DFT results

With PBE, we obtain for ordered TlGaS₁.₅Se₀.₅ (Pm) a density of 5.940 g/cm³, a nearest-neighbor distance averaged over all atoms of 2.501 Å, a unit-cell edge length a of 4.966 Å, a cell length b of 3.928 Å, a lattice parameter c of 10.37 Å and a ∠(a, c) of the conventional cell of 90.67 °.

Calculations on TaW₆Mo (P2/m) with EAM (force field) yield a bulk modulus B of 287 GPa.

Calculations on ordered Zr₀.₇₅Hf₀.₂₅O₂ (Pmm2) with MACE-MPA-0 (machine-learned potential) yield an atomic volume of 12 Å³ per atom.

Calculations on Ge2TiO6 (I4/mmm) (on the lattice of Hf2TiO6) with PBEsol yield a calculated E_gap of 0.0 eV.

Calculations on Rb₃FeAs₂O₈ (C2/m) with PBE+U yield a maximum atom-resolved spin moment of 4.340 μB.

Calculations on K2MgMnF6 (C2/m) with PBE yield a lowest Γ-point phonon frequency excluding acoustic modes (imaginary reported as negative) of 81.07 cm-1.

With PBE, we obtain for a freestanding sheet of ordered Hf₀.₅Zr₀.₅SeTe (under an in-plane biaxial strain of +3.6%) (remark: doubtful) an E_vac − E_VBM of 5.0 eV.

Calculations on Ga₃BAs₄ (R3m) (keeping the In₃BAs₄ lattice) with PBE+D3 (remark: doubtful) yield a density of states within about 0.2 eV of the Fermi energy of 0.025 states/eV per atom.

With PBEsol, we obtain for Ta₄Cr₂N₃ (C2/m) a heat of formation of -0.8 eV atom⁻¹.

Calculations on HfTi3CN3 (Amm2) (on the lattice of HfZr3CN3) with PBEsol yield a calculated E_gap of 0.0 eV.

Calculations on epsilon-InSe (under biaxial strain of -0.8% in the (0001) plane) with RPBE+D3 yield an atomic volume of 30 Å³ per atom.

Calculations on chalcopyrite-type LiPN₂ with r2SCAN yield a calculated minimum direct band gap of 5.175 eV.

With PBEsol, we obtain for KSn₂Cl₅ (I4/mcm) (P = 4 GPa) a calculated minimum direct band gap of 2.716 eV.

With PBE, we obtain for rutile TiO2 (P42/mnm) (remark: without LO-TO splitting) a highest optical phonon frequency at Γ of 770 cm-1. Experimentally, it has a highest zone-centre phonon of 826 cm⁻¹ (rutile, single crystal, B2g mode).

With PBE+D2, we obtain for ordered CdS₀.₇₅Se₀.₂₅ (P3m1) a calculated minimum direct band gap of 0.825 eV.

Calculations on Ca₃MnAl₂Si₃ (P6₃/mmc) with PBE yield an atomic volume of 22 Å³ per atom.

Calculations on C54 TiSi₂ (Fddd) with PW91 yield a calculated E_gap of 0.0 eV. In the lab, TiSi2 (Fddd) shows a band gap of 0 eV (a metal, no gap).

With PET-MAD-S 1.6 (machine-learned potential), we obtain for MgSiN₂ (P3m1) a heat of formation of -1.0 eV atom⁻¹.

With GFN1-xTB (tight binding), we obtain for a freestanding sheet of MoSe₂ (under an in-plane biaxial strain of +2.25%) an electron effective mass of 0.57 m0.

With PET-OMat-S (machine-learned potential), we obtain for Ca₂RuO₄ (Cmce) (under biaxial strain of +1% in the (001) plane) a strain energy Es of 1.494 meV per atom and an avg. in-plane stress (+ = tension) of 1.882 GPa.

Calculations on CuInSn₂ (P-3m1) with PET-OMat-S (machine-learned potential) yield an atomic volume of 24 Å³ per atom.

With GW (G₀W₀@PBE), we obtain for calomel (HgCl) a calculated minimum direct band gap of 4.369 eV.

Calculations on In₂AuSb₃ (Cc) with PET-OMat-S (machine-learned potential) yield a transverse sound velocity vt of the polycrystalline aggregate of 0.776 km s⁻¹ and a Debye temperature ΘD from the average sound velocity of 81.12 K.

With LDA, we obtain for vacancy-ordered double perovskite Cs2SnCl6 (Fm-3m) (+2% biaxial strain in the (001) plane) a calculated E_gap of 2.4 eV. Experimentally, unstrained Cs2SnCl6 (Fm-3m) has an optical gap of 4.89 eV (powder, diffuse reflectance).